DFT results

| crystal | space group | system | functional | volume [Å³/atom] | experiment |
|---|---|---|---|---|---|
| SrCa₂H₆ | P3̄m1, No. 164 | - | HSE06+D3 | 14 | - |
| CaHf2O5 | P21/c | - | DFT-HSE06 | 11 | - |
| Ca11Si2N10 | Cm | no spin | DFT-r2SCAN | 18 | - |
| P₂O₅ | C2/c, No. 15 | - | DFT-r2SCAN | 10 | P2O5 (Pnma): volume = 11.69 Å³/atom (diffraction) |
| UB₁₂ | Fm3̄m, No. 225 | - | DFT-r2SCAN | 8 | volume = 8.01 Å³/atom (diffraction) |
| Co₃GeSi₅ | P3m1, No. 156 | - | DFT-r2SCAN | 13 | - |
| Cu3In | P63/mmc | - | DFT-r2SCAN | 14 | - |
| SrCa6Pd3O12 | P2/c | - | DFT-r2SCAN | 13 | - |
| BaSrPH | C2/m, No. 12 | - | r2SCAN+rVV10 | 26 | - |
| ScAsSe₃ | Pnma, No. 62 | - | r2SCAN+rVV10 | 25 | - |
| MnCoSi₃ | Pbcn, No. 60 | - | DFT-r2SCAN | 12 | - |
| Lu₃SiSe₂ | P3̄m1, No. 164 | - | DFT-r2SCAN | 23 | - |
| Bi₃SbS₆ | Pc, No. 7 | - | r2SCAN+rVV10 | 27 | - |
| cubic perovskite YPd₃B | - | - | DFT-r2SCAN | 16 | - |
| LiAuGa2Te4 | P-4m2 | - | r2SCAN+rVV10 | 29 | - |
| PdRh₃Mo₂O₁₂ | Cmm2, No. 35 | - | r2SCAN+U | 11 | - |
| KBa₂P | R3̄m, No. 166 | - | DFT-r2SCAN | 57 | - |
| ordered Cd₀.₅Zn₀.₅O | Pmc2₁, No. 26 | - | DFT-HSE06 | 14 | - |
| TaSe₃ | P2₁/m, No. 11 | - | r2SCAN+rVV10 | 23 | - |
| LuZnF₅ | C2/c, No. 15 | - | DFT-r2SCAN | 14 | - |
| Ba₂ZrNbO₆ | Fm3̄m, No. 225 | - | DFT-r2SCAN | 14 | - |
| Li₃Nb₅O₁₄ | R3, No. 146 | - | DFT-HSE06 | 11 | - |
| Cs8Pt | I4/m | - | DFT-r2SCAN | 94 | - |
| γ-FeO(OH) | Cmc2₁, No. 36 | - | r2SCAN+U+rVV10 | 9 | volume = 9.31 Å³/atom (diffraction) |
| CsTl₃Sn₄TeS₅ | P2₁, No. 4 | - | r2SCAN+rVV10 | 31 | - |
| Be₂PH | Cmcm, No. 63 | - | HSEsol | 12 | - |
| Cs3CuO3 | P-1 | - | r2SCAN+U | 23 | - |
| SiAs₃ | R3̄m, No. 166 | - | DFT-r2SCAN | 26 | - |
| Rb₃CuO₂F₂ | Immm, No. 71 | - | r2SCAN+rVV10 | 20 | - |
| Ga₃SeS₂ | C2/m, No. 12 | - | HSE06+D3 | 22 | - |
| BaYAlTiO₆ | Pc, No. 7 | - | DFT-r2SCAN | 12 | - |
| Na2Ta3S6 | R32 | - | DFT-r2SCAN | 19 | - |